Calculated properties

Measurements on Bi2Cl8Hg3S2 (C2/m) find a band gap of 3.26 eV (optical measurement). B3LYP predicts that Bi2Cl8Hg3S2 in C2/m, No. 12 has a calculated VBM–CBM gap of 3.90 eV. LAK gives hexagonal perovskite Ba5Nb4O15 a heat of formation of -3.24 eV/atom.